Computed values

Cu(SCN)2 [P-1]
functional: DFT-HSE06
highest Cu on-site moment magnitude within atom-centered spheres: 0.61 μ_B
expt.: ordered moment 0.3 μB (for Cu, at 1.4 K, by neutron diffraction, on a powder)

barium thulium molybdenum oxide Ba2TmMoO6 [I4/mmm, #139]
functional: DFT-HSE06
remark: 4f moments left out
highest Mo on-site moment magnitude within atom-centered spheres: 0.49 μ_B